First-principles data

- MgPbSSe [P2/m, monoclinic], neutral Mg on the Pb site (Mg_Pb) (next to 2 S and 4 Se), simulation box of 32 atoms: B1WC calculated widest gap in the density of states around EF 1.689 eV, calculated HOMO-LUMO energy gap ΔEHL 1.689 eV
- ordered Ga0.25Al0.75As [R3m, rhombohedral], neutral vacancy on the Al sublattice (V_Al) (site 3 of 3), biaxially strained by -2% in the (0001) plane ({111} in cubic notation), cell of 32 atoms: PBEsol calculated widest gap in the density of states around EF 0.853 eV, calculated HOMO-LUMO energy gap ΔEHL 0.000 eV; vs experimental value: undoped Ga0.25Al0.75As (alloy, F-43m): band gap = 2.0 eV (300 K, indirect, Schottky barrier photoresponse)
- low-pressure Mg3BN3, Sc on the Mg site (Sc_Mg) (3-fold site), 1-in-18 replacement: vdW-DF3-opt1 calculated widest gap in the density of states around EF 0.944 eV, calculated HOMO-LUMO energy gap ΔEHL 0.000 eV
- ordered Rb1.5K0.5AgSb [Pm, monoclinic]: HSE06 calculated widest gap in the density of states around EF 1.722 eV, calculated HOMO-LUMO energy gap ΔEHL 1.722 eV
- FeCr2O4 [Cmcm], neutral Cr-on-Fe antisite, 42-atom cell: HSE06 (remark: doubtful) calculated widest gap in the density of states around EF 2.654 eV; vs experimental value: undoped FeCr2O4 (Fddd): band gap = 2.5 eV (single crystal, 10 K, optical conductivity onset from reflectivity)
- ordered Rb1.5Na0.5WO4 [P-3m1, trigonal], As on the O site (As_O) (2-fold site), 1-in-16 replacement: PBEsol (remark: doubtful: the cell's symmetry or starting geometry may have kept it from a lower structure) calculated widest gap in the density of states around EF 2.456 eV, calculated HOMO-LUMO energy gap ΔEHL 0.000 eV
- ZrS2, V substituting for Zr in a sheet, 6.25% V: r²SCAN (remark: doubtful: the run may have ended in a false, metastable or unconverged electronic or spin state) calculated widest gap in the density of states around EF 0.423 eV, calculated HOMO-LUMO energy gap ΔEHL 0.000 eV
- rhombohedral perovskite LaAlO3: r2SCAN+rVV10 calculated widest gap in the density of states around EF 4.330 eV, calculated HOMO-LUMO energy gap ΔEHL 4.330 eV; vs experimental value: band gap = 5.6 eV (single crystal, optical measurement)
- NaScP2S6 [Fdd2, orthorhombic], Hf on the Sc site (Hf_Sc), 1-in-4 replacement: PBEsol calculated widest gap in the density of states around EF 2.355 eV, calculated HOMO-LUMO energy gap ΔEHL 0.079 eV
- K2BeO2 [P2_1/c, monoclinic]: DD-RSH-CAM calculated widest gap in the density of states around EF 7.114 eV, calculated HOMO-LUMO energy gap ΔEHL 7.114 eV
- ordered In0.4Al0.6P0.2As0.8 [I-4m2, tetragonal], Si on the As site (Si_As) (site 1 of 2), 1-in-12 replacement: HSE06 calculated widest gap in the density of states around EF 1.506 eV, calculated HOMO-LUMO energy gap ΔEHL 0.000 eV
- Al5Sb3Te3 [Pm, monoclinic]: M06-SX calculated widest gap in the density of states around EF 1.677 eV, calculated HOMO-LUMO energy gap ΔEHL 1.677 eV